First-principles data

* rock-salt scandium mononitride, -1.5% biaxial strain in the (110) plane: HSE06 (remark: without LO-TO splitting) highest Γ-point phonon frequency 357 cm⁻¹; vs experiment: ScN (Fm-3m): highest zone-centre phonon = 340.7 cm⁻¹ (film, spectroscopic ellipsometry)
* monoclinic aluminium selenide (No. 9), -2% biaxial strain in the (001) plane: HLE16 calculated E_g 2.45 eV; vs experiment: unstrained Al2Se3 (α, monoclinic, Cc): band gap = 3.1 eV
* rhombohedral Cr3Hf2Pt (No. 166): r2SCAN formation enthalpy -0.20 eV/atom
* BiSb3STe5 (Pm), +1.2% uniaxial strain along [001]: SevenNet-0+D3(BJ) (machine-learned potential) (remark: without LO-TO splitting) highest Γ-point phonon frequency 172 cm⁻¹